{"formula": "GaAl2N3", "sg": "P3m1, trigonal", "case": "+3% [0001] uniaxial strain, lateral dimensions fixed", "experiment": "GaAl2N3 (alloy, P63mc): band gap 4.87 eV (film, optical transmittance and reflectance)", "xc": "HSE06@PBE", "calculated smallest direct gap [eV]": 3.968}
{"formula": "InNaSe", "sg": "P4/mmm, tetragonal", "xc": "SevenNet-0 (machine-learned potential)", "bulk modulus [GPa]": 10}
{"formula": "Ga6PAs5", "sg": "Cm, monoclinic", "xc": "DFT (PBE)", "shortest distance from Ga to its first shell of neighbours [Å]": 2.404, "longest distance from Ga to its first shell of neighbours [Å]": 2.497}
{"formula": "Ba3Ti2SnO9", "sg": "Cmmm, orthorhombic", "xc": "HSEsol", "calculated band gap [eV]": 3.74}